## Bi₂GeTe₄, free-standing 2D crystal
HSE06 hybrid DFT results
remark: doubtful
VBM depth below vacuum: 5.39 eV

## SnCdSSe, sheet, -0.8% biaxial strain in its plane
PW91 results
computed bandgap: 0.45 eV

## α-disodium disulfide (P6̄2m), +0.8% biaxial strain in the (0001) plane
DFT (PBE) results
average electron effective mass: 0.38 m_0

## ordered W₀.₂₅Mo₀.₇₅S₂ (Pmm2), at 3 GPa
PBE+D3(BJ) results
longest S–neighbour distance in the first coordination sphere: 2.396 Å
(V − V_0)/V_0: -4.604 %

## ordered GaAs₀.₂Sb₀.₈ (Imm2)
DFT (PBE) results
mean atomic volume: 28.7 Å^3/atom

## ordered Si₀.₅Ge₀.₅ (P3m1)
PET-OMAD-S (machine-learned potential) results
lowest zone-centre optic mode frequency (negative when imaginary): 66.08 cm^-1

## InAl₂Sb₃ (indium aluminum antimonide) (I4̄m2)
HSE06@PBE results
computed bandgap: 1.60 eV

## Ta2W3 (Fmmm), +2.4% biaxial strain in the (010) plane, other dimensions held
SevenNet-0 (machine-learned potential) results
strain energy per atom: 29.44 meV/atom
average in-plane stress (tensile positive): 10.99 GPa

## ordered In₀.₅Ga₀.₅N (Cm), +1% uniaxial strain along [001]
DFT (PBEsol) results
strain energy per atom: 0.719 meV/atom
σ_uniaxial (tensile > 0): 1.821 GPa

## HfZrMo₂N₄ (hafnium zirconium molybdenum nitride) (Pmm2), +1% biaxial strain in the (001) plane
r2SCAN meta-GGA results
mean atomic volume: 11.0 Å^3/atom

## Hf₃NbO₈ (hafnium niobium oxide) (Pm3̄m)
r2SCAN meta-GGA results
remark: doubtful
density of states N(E) averaged over approximately E_F ± 0.4 eV: 0.332 states/eV per atom

## ordered In₀.₃₇₅Ga₀.₆₂₅Se, free-standing 2D crystal
HSE06@PBE results
computed bandgap: 2.74 eV

## antiperovskite Sr3NSb (Pm-3m)
GW (G₀W₀@PBE) results
computed minimum direct band gap: 0.622 eV
measured: band gap 1.15 eV (powder, diffuse reflectance)

## La2O3 (P6/mmm), started as P-62m
HSE06@PBE results
computed bandgap: 3.09 eV
measured: La2O3 (P-3m1): band gap 5.5 eV (optical edge)

## Hf₂S₂Se₆TiZr (Cm), -0.75% biaxial strain in the (100) plane
DFT-LDA results
density of states N(E) averaged over approximately E_F ± 0.4 eV: 0.192 states/eV per atom

## Ta3VO10 (Cm)
HSE06 hybrid DFT results
computed bandgap: 2.05 eV

## YAlN₂ (yttrium aluminum nitride) (R3̄m)
DFT (PBE) results
static relative permittivity: 36.9

## MgZrOs2C4 (P4mm), -2% biaxial strain in the (110) plane
CHGNet 0.3.0 (machine-learned potential) results
strain energy per atom: 9.242 meV/atom
average in-plane stress (tensile positive): -6.189 GPa

## CoNi2Cu (P2/m), -3.6% biaxial strain in the (010) plane, other dimensions held
DFT (PBE) results
magnetic moment: 0.65 μB/atom

## ZrSe2 (P-3m1)
CHGNet 0.3.0+D3(BJ) (machine-learned potential) results
lowest zone-centre optic mode frequency (negative when imaginary): 114.0 cm^-1

## Fe7Pt8Ni (Cmmm), -3% biaxial strain in the (001) plane
DFT (PBEsol) results
magnetic moment: 1.44 μB/atom

## AsGaInSb (Pm), -1.5% biaxial strain in the (010) plane
DFT (PBEsol) results
mean atomic volume: 27.9 Å^3/atom

## magnesium zirconium trioxide (Cm)
DFT (PBE) results
remark: doubtful
hole effective mass (harmonic mean over directions): 4.004 m_0

## cubic perovskite caesium cadmium fluoride (Pm3̄m), +3.6% uniaxial strain along [001]
PBEsol+D3(BJ) results
average electron effective mass: 0.40 m_0

## ZrNb₂TaSi₈ (zirconium niobium tantalum silicide) (C222), +2.4% biaxial strain in the (001) plane
r2SCAN meta-GGA results
unit-cell parameter a: 4.979 Å
b-axis lattice constant: 8.930 Å
lattice constant c: 8.400 Å
ρ: 6.071 g/cc
mean NN distance: 2.604 Å
minimum first-shell distance around Zr: 2.685 Å

## In4PSb3 (Pmm2)
r2SCAN meta-GGA results
Debye temperature derived from elastic moduli: 221.3 K

## wurtzite lithium fluoride
r2SCAN+D3(BJ) results
ΔH_f: -3.12 eV/atom
measured: LiF (Fm-3m): formation enthalpy -616 kJ/mol (298 K)

## La₂CH₂ (I4̄m2), at 6 GPa
r2SCAN meta-GGA results
(V − V_0)/V_0: -15.58 %

## Ti-Ta-Ru-Ni compound Ti₂Ta₂Ru₅Ni (P4mm)
PET-OMat-S (machine-learned potential) results
modulus of rigidity (Hill average): 92.27 GPa
VRH Young's modulus: 242.5 GPa
elastic modulus C11: 321.2 GPa
elastic modulus C12: 170.7 GPa
elastic modulus C13: 147.8 GPa
elastic modulus C33: 381.8 GPa

## B2 rubidium chloride, +1.2% biaxial strain in the (110) plane
GW (G₀W₀@PBEsol) results
computed minimum direct band gap: 7.680 eV
measured: unstrained RbCl (Fm-3m): band gap 8.3 eV

## O₅SiW (Pmma)
PET-OMat-S (machine-learned potential) results
lowest zone-centre optic mode frequency (negative when imaginary): -89.99 cm^-1

## Ti-Co-Cu compound TiCoCu₂ (P4mm)
DFT (PBEsol) results
remark: without LO-TO splitting
top zone-centre optical mode: 294 cm^-1